Calculated properties

GeS2 in Pna21 by r2SCAN meta-GGA => average volume per atom 24.0 Å³/atom; vs lab value: GeS2 (I-42d): volume = 22.88 Å³/atom (diffraction)
InGaSSe in R3m by r2SCAN+D3(BJ) => average volume per atom 25.3 Å³/atom
Rb2AgAuS2 in P-6m2 by GGA-PBEsol => average volume per atom 26.1 Å³/atom
Pb2Cd2S3Te in Cm by GGA-PBEsol => average volume per atom 24.7 Å³/atom